Calculated properties

| crystal | space group | system | theory | remark | result | expt. |
|---|---|---|---|---|---|---|
| NiAl<sub>4</sub>Ga | P4/mmm, no. 123 | - | PET-OMat-S (machine-learned potential) | - | stiffness matrix element C44 53.35 GPa; VRH Poisson's ratio 0.271; longitudinal sound velocity v<sub>l</sub> (polycrystalline) 6.168 km s⁻¹; polycrystalline transverse sound velocity 3.459 km s⁻¹; Debye temperature from elastic wave velocities 447.3 K | - |
| Cs<sub>2</sub>AuCl | Cmcm, no. 63 | - | DFT (r2SCAN) | - | lowest zone-centre optic mode frequency (negative when imaginary) 15.90 cm^-1 | - |
| Cd<sub>3</sub>Zn<sub>2</sub>Se<sub>3</sub>STe | Cm, no. 8 | under uniaxial strain of +1% in the [010] direction | hybrid DFT (HSE06) | - | atomic volume 26.9 Å³/atom | - |
| Cd<sub>4</sub>HgTe<sub>5</sub> | R3m, no. 160 | - | PET-MAD-S 1.6+D3(BJ) (machine-learned potential) | - | lowest zone-centre optic mode frequency (negative when imaginary) 14.25 cm^-1; mean phonon thermal conductivity κ<sub>ph</sub> at a temperature of 300 K 1.804 W/(m·K); lattice thermal conductivity κ<sub>⊥</sub> (normal to c) at 300 K 1.917 W/(m·K); directionally averaged lattice thermal conductivity at 300 K without isotope scattering 1.819 W/(m·K) | - |
| Zr<sub>4</sub>W | I4/m, no. 87 | - | hybrid DFT (HSE06) | - | calculated energy band gap 0.00 eV | - |
| MgZn<sub>5</sub>S<sub>4</sub>Te<sub>2</sub> | Cm, no. 8 | - | r²SCAN+rVV10 | - | E<sub>f</sub> -0.92 eV per atom | - |
| Ta<sub>2</sub>V<sub>2</sub>CN | Pm, no. 6 | - | WC | - | D(E) averaged from about 0.2 eV below to about 0.2 eV above E<sub>F</sub> 0.512 states/eV per atom | - |
| TiMoC | Cm, no. 8 | - | LAK | - | atomic volume 12.9 Å³/atom | - |
| Mg2HfO4 | C2/m | -1.5% biaxial strain in the (100) plane | DFT (r2SCAN) | without LO-TO splitting | maximum zone-center phonon frequency (no LO-TO splitting) 749 cm^-1 | - |
| InAl<sub>4</sub>Sb<sub>5</sub> | Imm2, no. 44 | - | DFT (r2SCAN) | doubtful | m<sub>e</sub>* 0.30 m0 | - |
| TaNi6Ga | P4/mmm | - | MACE-MPA-0 (machine-learned potential) | without LO-TO splitting | maximum zone-center phonon frequency (no LO-TO splitting) 249 cm^-1 | - |
| Ba<sub>10</sub>CaLa | I4/mmm, no. 139 | - | PBEsol+D3(BJ) | - | calculated energy band gap 0.00 eV | - |
| Zr<sub>2</sub>Ta<sub>2</sub>CoIrSi<sub>4</sub> | C222, no. 21 | - | hybrid DFT (HSE06) | doubtful | atomic volume 16.3 Å³/atom | - |
| Sr<sub>2</sub>Sc | I4/mmm, no. 139 | - | DFT (PBEsol) | - | atomic volume 39.3 Å³/atom | - |
| A15 Ti<sub>3</sub>Au | - | - | AM05 | - | D(E) averaged from about 0.2 eV below to about 0.2 eV above E<sub>F</sub> 0.996 states/eV per atom | - |
| BiSb<sub>3</sub>Se<sub>6</sub> | Pm, no. 6 | - | DFT (LDA) | - | E<sub>f</sub> -0.29 eV per atom | - |
| Cs<sub>2</sub>AlH<sub>5</sub> | P4/mmm, no. 123 | - | hybrid DFT (HSE06) | - | atomic volume 19.8 Å³/atom | - |
| K<sub>2</sub>ThCu<sub>2</sub>S<sub>4</sub> | C2/m, no. 12 | external pressure of 4.5 GPa | DFT (PBEsol) | without LO-TO splitting | maximum zone-center phonon frequency (no LO-TO splitting) 330 cm^-1 | - |
| TaNO | C2/m, no. 12 | -1.2% (100) biaxial strain | DD-r²SCANH | - | calculated direct gap E<sub>g</sub>,dir 3.864 eV | unstrained TaNO (C2/m): smallest direct gap = 2.59 eV (powder, optical) |
| Sc<sub>3</sub>AlO | Pm-3m, no. 221 | lattice fixed to that of Sc<sub>3</sub>GaO | hybrid DFT (HSE06) | - | D(E) averaged from about 0.2 eV below to about 0.2 eV above E<sub>F</sub> 0.517 states/eV per atom | - |
| HfPdGa | P-6m2, no. 187 | - | DFT (r2SCAN) | - | atomic volume 17.0 Å³/atom | HfPdGa (P-62c): volume = 16.99 Å³/atom (293 K, diffraction) |
| CdCu<sub>3</sub>O<sub>4</sub> | R3m, no. 160 | - | PET-OMat-S (machine-learned potential) | - | stiffness matrix element C44 9.08 GPa; VRH Poisson's ratio 0.435; longitudinal sound velocity v<sub>l</sub> (polycrystalline) 4.811 km s⁻¹; polycrystalline transverse sound velocity 1.635 km s⁻¹; Debye temperature from elastic wave velocities 237.0 K | - |
| SrBeSbH | P3m1 | -1.5% uniaxial strain along [0001] | DD-PBE0 | - | calculated direct gap E<sub>g</sub>,dir 2.710 eV | - |
| K2PtS2 | Cmc21 | - | AM05 | - | atomic volume 24.9 Å³/atom | K2PtS2 (Immm): volume = 23.82 Å³/atom (diffraction) |
| Ga<sub>5</sub>P<sub>4</sub>As | Imm2, no. 44 | - | DFT (PBEsol) | - | longitudinal sound velocity v<sub>l</sub> (polycrystalline) 5.821 km s⁻¹; polycrystalline transverse sound velocity 3.399 km s⁻¹; Debye temperature from elastic wave velocities 409.5 K | - |
| akimotoite (MgSiO3) | R-3 | +1.5% uniaxial strain along [0001] | N12-SX | - | calculated direct gap E<sub>g</sub>,dir 8.720 eV | unstrained MgSiO3 (enstatite, Pbca): band gap = 8.8 eV (300 K, normal-incidence specular reflectance) |
| MgBeZn<sub>4</sub>S<sub>6</sub> | P3m1, no. 156 | - | PET-OMat-S (machine-learned potential) | - | G<sub>VRH</sub> 32.00 GPa; VRH Young's modulus 82.98 GPa; stiffness matrix element C11 114.6 GPa; stiffness matrix element C12 46.23 GPa; stiffness matrix element C13 38.43 GPa; stiffness matrix element C33 137.6 GPa | - |
| Li<sub>2</sub>TiF<sub>6</sub> | P-31m, no. 162 | - | DFT (LDA) | - | calculated energy band gap 4.59 eV | - |
| ScAlN<sub>2</sub> | P4/mmm, no. 123 | external pressure of 1.5 GPa | DFT (LDA) | - | atomic volume 9.6 Å³/atom | - |
| Cs<sub>2</sub>PuCl<sub>6</sub> | P-3m1, no. 164 | - | PBEsol+U | - | largest local magnetic moment (spin contribution) 4.010 μ_B | - |
| Ta<sub>3</sub>Cr | P4/mmm, no. 123 | - | PBEsol+DMFT | - | largest screened d-shell local moment in the paramagnetic phase 0.376 μ_B; largest instantaneous d-shell moment m<sub>inst</sub> 1.914 μ_B; quasiparticle mass renormalization 1.145 | - |
| HfTiZnCu | P4mm, no. 99 | - | HISS | - | D(E) averaged from about 0.2 eV below to about 0.2 eV above E<sub>F</sub> 0.239 states/eV per atom; average electron speed at the Fermi level 6.539 10⁵ m/s | - |